Simulation summary

Formula; Symmetry; System; Theory; Remark; Result; experiment
VTaCuO6; P-1; ordered P-1 structure with 33% unlike-atom pairs; DFT-r2SCAN; not the ground state; "density ρ 6.165 g/cm3; mean NN distance 1.802 Å; a 5.188 Å; b lattice parameter 6.538 Å; unit cell dimension c 7.126 Å"; -
CS14; R-3m; under 1 GPa pressure; DFT (LDA); -; lowest zone-centre optic mode frequency (negative when imaginary) 47.99 cm-1; -
AlHfZr4N6; C2/m; biaxial ε∥ = +0.5%, (001) plane; MVS; -; theoretical energy band gap 0.00 eV; -
Ga5As2Sb3; R3m; -0.75% biaxial strain in the (0001) plane; DFT-r2SCAN; -; (0001) out-of-plane strain 0.335 %; -
MgBaF4; Cmcm; +2% axial strain in the [010] direction; DFT-PBEsol; -; "strain-induced change in total energy 0.773 meV per atom; σ (uniaxial, tension positive) 1.188 GPa"; -
C28H15N5; P-1; under 2 GPa pressure; r2SCAN+D3(BJ); doubtful: the cell isn't fully relaxed; volume per atom 9.0 A^3/atom; C28H15N5 (P-1) at ambient pressure: volume 10.91 Å³/atom (293 K, diffraction)
GdAu2Si2; P4/nmm; -; PET-OMat-S (machine-learned potential); -; volume per atom 19.2 A^3/atom; GdAu2Si2 (I4/mmm): volume 18.30 Å³/atom (diffraction)
InGaS3; P61; -; SCAN; -; effective mass of electrons 0.25 m0; -
β-MoB; Cmcm; +1.6% uniaxial strain along [010], other dimensions held; MVS; doubtful: the k-mesh, or the interpolation on it, may be too coarse; "N(E) within ~0.2 eV of EF 0.466 states/eV per atom; average electron speed at the Fermi level 5.742 10⁵ m/s"; -
WMo5; P-3m1; -; rev-vdW-DF2; -; theoretical energy band gap 0.00 eV; -
MgLiAsO4; I-4; -; SevenNet-0 (machine-learned potential); -; formation energy from the elements -1.99 eV atom⁻¹; -
SbCl3; P-31m; -; rVV10; -; "elastic tensor component C33 18.89 GPa; elastic tensor component C44 4.30 GPa; νH 0.307"; -
La6IrO12; R-3; +2% biaxial strain in the (0001) plane; DFT-r2SCAN; -; (0001) out-of-plane strain -1.618 %; -
orthorhombic BaSiO3; -; biaxial ε∥ = +1.2%, (001) plane; DFT-PBEsol; -; "strong-absorption onset (α = 10 μm⁻¹) 5.933 eV; optical reflectance for 589 nm light 8.382 %; index of refraction at 589 nm 1.815; optical constant k at λ = 589 nm 0.000; index of refraction at 193 nm 2.368; optical constant k at λ = 193 nm 0.381"; unstrained BaSiO3 (P212121): refractive index 1.67
NbFeBC; P4/nmm; -; MS2; doubtful: it includes the strain energy of another functional's geometry; formation energy from the elements -0.25 eV atom⁻¹; -
Hf2Ta2Se7Te; Pm; -; DFT (LDA); doubtful: it includes the strain energy of another functional's geometry; formation energy from the elements -0.96 eV atom⁻¹; -
Co2Ru10Mo3Ta; I4/mmm; under 10 GPa pressure; DFT-r2SCAN; -; N(E) within ~0.4 eV of EF 0.917 states/eV per atom; -
auricupride (Cu3Au); -; -; DFT-PBEsol; -; volume per atom 13.0 A^3/atom; volume 13.08 Å³/atom (diffraction)
C22H18N4O6S2; P21/c; -; rVV10; doubtful; harmonic average of the effective mass of holes over crystal directions 3.662 m0; -
PdPt4CrP; P4/mmm; -; DFT-PBEsol; -; theoretical energy band gap 0.00 eV; -
ordered Ba0.5Sr0.5O2; C2/m; under 12 GPa pressure; DFT-PBEsol; -; effective mass of electrons 0.54 m0; -
L10 NiMn; P4/mmm; on the lattice of RuMn; PBEsol+DMFT; -; "long-time d-shell moment in the paramagnet (maximum over sites) 3.441 μ_B; highest instantaneous on-site magnetic moment of the d electrons 3.619 μ_B"; -
Y4Rh2Co2BC; I4/mmm; -1.5% uniaxial strain along [001], other dimensions held; DFT-PBEsol; -; "mean NN distance 2.276 Å; shortest Co–neighbor distance in the first coordination shell 1.747 Å; largest Co–ligand distance in the first coordination shell 1.796 Å"; -
NbPb2AlO6; Amm2; in the ScPb2NbO6 lattice; DFT-r2SCAN; -; "mean NN distance 2.002 Å; ⟨d⟩ from the Al site to its 6 NNs 2.082 Å"; -
Ni2Fe7; P-3m1; -; EAM (force field); -; volume per atom 11.7 A^3/atom; -
Sn3IrCe; I4mm; -; MS1; -; "N(E) within ~0.2 eV of EF 0.413 states/eV per atom; spin polarisation near the Fermi level 25.23 %; maximum site-projected spin moment 0.976 μ_B"; -
ZnMgSrSi2; I-4; -; PET-OMat-S (machine-learned potential); -; incompressibility 53 GPa; -
Zn6FePtBa2; Fm-3m; -; PET-MAD-S 1.6 (machine-learned potential); -; volume per atom 21.9 A^3/atom; -
Ir2RuCr; P4/mmm; -; DFT-PBEsol; without LO-TO splitting; highest phonon wavenumber at q = 0 (without LO–TO splitting) 212 cm-1; -
Cu; Im-3m; at 2 GPa; MS2; -; volume per atom 11.3 A^3/atom; Cu (Fm-3m) at ambient pressure: volume 11.79 Å³/atom (293 K, diffraction)
Sb4Te3; R-3m; -; DFT (LDA); -; volume per atom 30.8 A^3/atom; -
CoNbHfSi2; C2/m; -; PET-OMat-S (machine-learned potential); -; formation energy from the elements -0.76 eV atom⁻¹; -